Relaxed structures from a DFT study of Mn on Hf's site in HfS2 (P-3m1)

They can include metastable forms and reference structures, such as a clean host or a free molecule. Learned potentials proposed many of the starting structures, and made any amorphous part.

A periodic cell (Hf17MnS36, net moment 3 μB), relaxed in DD-RSH-CAM:
54
Lattice="10.8913 0 0 5.4457 9.4321 0 0 0 11.7602" pbc="T T T"
Mn 0.005 0.002 0.001
Hf 7.282 0.004 0
Hf 12.7 3.137 -0.001
Hf 3.645 6.302 0
Hf 7.261 6.297 0
Hf 10.896 6.292 0.009
Hf 9.065 9.43 0.001
S 10.894 2.031 1.403
S 3.635 2.099 1.43
S 7.267 2.102 1.433
S 5.452 5.237 1.435
S 9.082 5.241 1.445
S 12.713 5.239 1.442
S 7.207 8.416 1.405
S 10.896 8.391 1.442
S 14.585 8.419 1.408
S 1.818 1.048 4.444
S 9.075 1.049 4.442
S 5.447 1.053 4.445
S 3.636 4.188 4.446
S 7.257 4.188 4.444
S 10.891 4.185 4.433
S 5.448 7.333 4.444
S 9.073 7.337 4.435
S 12.711 7.337 4.435
Hf 0 0 5.88
Hf 7.262 0.001 5.879
Hf 1.815 3.144 5.88
Hf 5.447 3.143 5.891
Hf 9.076 3.144 5.879
Hf 3.631 6.286 5.88
Hf 7.263 6.284 5.881
Hf 10.892 6.285 5.869
Hf 9.078 9.43 5.88
S 3.627 2.093 7.325
S 7.267 2.093 7.326
S 10.891 2.097 7.317
S 5.447 5.243 7.326
S 9.082 5.24 7.316
S 12.703 5.241 7.315
S 7.263 8.381 7.316
S 10.893 8.376 7.313
S 14.52 8.382 7.316
S 5.451 1.045 10.32
S 3.632 4.196 10.319
S 7.267 4.194 10.315
S 10.895 4.202 10.323
S 9.082 7.334 10.325
S 12.711 7.337 10.328
S 1.76 1.016 10.355
S 9.14 1.019 10.356
S 5.453 7.402 10.358
Hf 5.451 3.145 11.752
Hf 9.088 3.14 11.759

A periodic cell (Hf17MnS36, charge -1, net moment 4 μB), relaxed in DD-RSH-CAM with forces of up to 0.14 eV/Å left:
54
Lattice="10.8913 0 0 5.4457 9.4321 0 0 0 11.7602" pbc="T T T"
Mn 0.004 0 0
Hf 9.091 3.123 0
Hf 7.255 6.31 -0.001
Hf 10.925 6.304 0.037
Hf 12.663 3.118 0.08
Hf 9.036 9.405 0.08
S 7.247 2.086 1.41
S 5.431 5.229 1.408
S 9.08 5.239 1.431
S 12.749 5.274 1.438
S 10.945 8.401 1.439
S 14.589 8.423 1.351
S 3.648 2.104 1.468
S 10.879 2.124 1.462
S 7.284 8.357 1.463
S 1.816 1.047 4.447
S 9.077 1.048 4.444
S 5.448 1.052 4.447
S 3.634 4.19 4.449
S 7.261 4.189 4.446
S 10.894 4.19 4.449
S 5.449 7.338 4.445
S 9.075 7.338 4.449
S 12.713 7.34 4.444
Hf 3.633 0.004 5.88
Hf 7.265 0.004 5.879
Hf 10.891 0.002 5.879
Hf 1.818 3.14 5.882
Hf 5.448 3.144 5.886
Hf 9.075 3.14 5.88
Hf 3.637 6.289 5.878
Hf 7.259 6.285 5.88
Hf 10.895 6.29 5.875
S 3.633 2.096 7.32
S 7.261 2.096 7.317
S 10.892 2.097 7.314
S 5.445 5.238 7.316
S 9.079 5.239 7.31
S 12.71 5.24 7.31
S 7.263 8.384 7.31
S 10.895 8.385 7.311
S 14.523 8.384 7.312
S 5.4 1.031 10.321
S 9.062 1.075 10.297
S 3.596 4.159 10.324
S 7.266 4.194 10.328
S 5.466 7.309 10.299
S 12.696 7.329 10.29
S 1.756 1.01 10.41
S 10.912 4.204 10.35
S 9.099 7.345 10.35
Hf 7.309 0.027 11.679
Hf 5.422 3.127 11.723
Hf 3.68 6.317 11.681

A periodic cell (Hf17MnS36, charge +3), relaxed in DD-RSH-CAM:
54
Lattice="10.8913 0 0 5.4457 9.4321 0 0 0 11.7602" pbc="T T T"
Hf 9.091 3.121 0.047
Hf 12.675 3.103 0.034
Hf 10.886 6.287 0.045
Hf 14.526 6.304 0.05
Hf 12.715 9.428 0.045
Mn 10.865 0.05 0.051
S 7.139 8.438 1.325
S 10.862 2.014 1.426
S 3.636 2.06 1.426
S 5.463 5.208 1.44
S 10.84 8.4 1.447
S 14.58 8.452 1.409
S 7.225 2.102 1.462
S 9.038 5.25 1.462
S 12.693 5.231 1.475
S 1.822 1.048 4.419
S 9.096 1.045 4.417
S 5.473 1.052 4.425
S 3.646 4.197 4.429
S 7.284 4.185 4.423
S 10.912 4.186 4.42
S 5.456 7.349 4.418
S 9.098 7.34 4.408
S 12.738 7.346 4.415
Hf 7.275 6.293 5.847
Hf 10.914 6.294 5.846
Hf 0.019 0.006 5.875
Hf 3.644 0.004 5.852
Hf 7.282 0 5.867
Hf 1.835 3.145 5.869
Hf 5.458 3.147 5.866
Hf 9.099 3.143 5.863
Hf 3.648 6.293 5.872
S 3.652 2.091 7.305
S 7.28 2.099 7.304
S 10.907 2.101 7.314
S 9.097 5.248 7.29
S 12.716 5.248 7.301
S 5.475 5.252 7.302
S 7.286 8.382 7.3
S 10.905 8.385 7.295
S 14.54 8.392 7.313
S 5.463 1.026 10.303
S 7.28 4.169 10.325
S 9.088 7.295 10.316
S 1.694 1.006 10.389
S 3.591 4.207 10.352
S 10.878 4.186 10.358
S 12.71 7.334 10.364
S 5.429 7.462 10.445
S 9.179 0.985 10.451
Hf 3.59 0.002 11.705
Hf 5.432 3.133 11.729
Hf 7.238 6.292 11.745

A periodic cell (Hf17MnS36, charge +1), relaxed in DD-RSH-CAM:
54
Lattice="10.8913 0 0 5.4457 9.4321 0 0 0 11.7602" pbc="T T T"
Mn 0.01 0.013 0.018
Hf 9.091 3.128 0.014
Hf 12.689 3.133 0.042
Hf 7.257 6.324 0.01
Hf 10.899 6.294 0.038
Hf 9.06 9.422 0.04
S 14.636 8.458 1.334
S 10.899 2.004 1.393
S 7.26 2.102 1.436
S 5.449 5.246 1.432
S 12.737 5.258 1.446
S 7.197 8.433 1.404
S 10.924 8.4 1.449
S 3.653 2.107 1.45
S 9.082 5.244 1.453
S 1.808 1.041 4.433
S 5.441 1.046 4.438
S 9.076 1.042 4.428
S 3.629 4.18 4.44
S 7.253 4.181 4.439
S 10.89 4.18 4.425
S 5.445 7.333 4.429
S 9.065 7.334 4.424
S 12.708 7.332 4.42
Hf 5.443 3.138 5.887
Hf 9.073 3.139 5.869
Hf 12.701 3.139 5.873
Hf 7.259 6.281 5.872
Hf 10.886 6.284 5.852
Hf 14.519 6.285 5.867
Hf 9.074 9.425 5.873
Hf 12.702 9.426 5.867
Hf 16.332 9.426 5.875
S 3.619 2.087 7.318
S 7.266 2.086 7.314
S 10.887 2.091 7.315
S 5.439 5.243 7.315
S 9.081 5.239 7.303
S 12.697 5.242 7.302
S 7.254 8.38 7.311
S 10.89 8.373 7.304
S 14.516 8.379 7.31
S 5.429 1.045 10.325
S 3.621 4.179 10.329
S 7.277 4.199 10.333
S 10.905 4.194 10.346
S 9.095 7.337 10.344
S 12.704 7.337 10.323
S 1.702 0.974 10.446
S 9.16 1.026 10.383
S 5.474 7.429 10.385
Hf 7.306 0.021 11.73
Hf 5.452 3.147 11.743
Hf 3.67 6.326 11.731

A periodic cell (Hf17MnS36, charge +3, net moment 2 μB), relaxed in DD-RSH-CAM:
54
Lattice="10.8913 0 0 5.4457 9.4321 0 0 0 11.7602" pbc="T T T"
Hf 3.627 0.003 0.009
Hf 7.253 0 0.035
Hf 5.439 3.146 0.01
Hf 9.064 3.153 0.02
Hf 12.709 3.153 0.015
Hf 7.258 6.28 0.015
Hf 10.888 6.289 0.023
Hf 14.513 6.283 0.033
Mn 16.325 9.429 0.034
S 10.883 2.029 1.406
S 3.627 2.095 1.448
S 7.195 8.411 1.397
S 14.582 8.419 1.421
S 7.251 2.108 1.463
S 5.449 5.234 1.454
S 9.059 5.24 1.472
S 12.702 5.232 1.473
S 10.873 8.395 1.47
S 1.827 1.044 4.416
S 9.088 1.049 4.418
S 5.462 1.051 4.422
S 3.646 4.192 4.424
S 7.275 4.19 4.423
S 10.902 4.182 4.404
S 5.46 7.341 4.414
S 9.088 7.335 4.404
S 12.724 7.338 4.407
Hf 10.908 6.287 5.843
Hf 0.011 0.003 5.862
Hf 3.638 -0.001 5.852
Hf 1.823 3.142 5.858
Hf 5.452 3.146 5.868
Hf 9.098 3.142 5.864
Hf 3.641 6.294 5.859
Hf 7.271 6.295 5.853
Hf 12.724 9.428 5.863
S 3.638 2.092 7.301
S 7.278 2.097 7.301
S 10.903 2.095 7.309
S 9.092 5.245 7.291
S 12.711 5.244 7.291
S 5.463 5.253 7.302
S 7.276 8.385 7.301
S 10.901 8.377 7.291
S 14.536 8.389 7.305
S 5.449 1.036 10.332
S 3.618 4.201 10.334
S 7.265 4.193 10.325
S 10.878 4.193 10.349
S 9.068 7.328 10.338
S 1.724 1.006 10.405
S 9.135 1.014 10.415
S 12.706 7.34 10.356
S 5.436 7.404 10.402

A periodic cell (Hf17MnS36, charge +1, net moment 2 μB), relaxed in DD-RSH-CAM with forces of up to 0.12 eV/Å left:
54
Lattice="10.8913 0 0 5.4457 9.4321 0 0 0 11.7602" pbc="T T T"
Mn 0.006 0.002 0.004
Hf 7.27 0.005 0.004
Hf 1.817 3.144 0.003
Hf 5.453 3.145 0.013
Hf 9.081 3.15 0.005
Hf 3.641 6.294 0.001
Hf 9.08 9.43 0.001
S 10.894 2.023 1.394
S 3.633 2.095 1.437
S 7.267 2.101 1.442
S 5.454 5.243 1.44
S 9.086 5.246 1.445
S 12.714 5.242 1.44
S 7.208 8.416 1.4
S 10.897 8.386 1.44
S 14.592 8.425 1.398
S 1.815 1.046 4.441
S 9.073 1.049 4.436
S 5.447 1.061 4.443
S 3.643 4.18 4.45
S 7.25 4.179 4.443
S 10.889 4.176 4.43
S 5.447 7.334 4.441
S 9.063 7.341 4.431
S 12.716 7.344 4.431
Hf 3.638 0.004 5.878
Hf 7.256 0.008 5.876
Hf 10.886 0.002 5.877
Hf 1.817 3.143 5.879
Hf 5.451 3.141 5.899
Hf 9.067 3.142 5.877
Hf 3.631 6.283 5.878
Hf 7.26 6.275 5.878
Hf 10.889 6.285 5.857
S 3.624 2.094 7.331
S 7.268 2.091 7.335
S 10.888 2.1 7.316
S 5.443 5.244 7.33
S 9.085 5.242 7.307
S 12.697 5.245 7.306
S 7.262 8.38 7.308
S 10.893 8.373 7.306
S 14.515 8.383 7.313
S 5.451 1.047 10.325
S 3.635 4.193 10.325
S 7.266 4.19 10.32
S 10.897 4.193 10.322
S 9.085 7.335 10.322
S 12.716 7.341 10.326
S 1.755 1.01 10.37
S 9.143 1.02 10.367
S 5.457 7.412 10.371
Hf 10.897 6.29 11.75
Hf 7.271 6.289 11.759
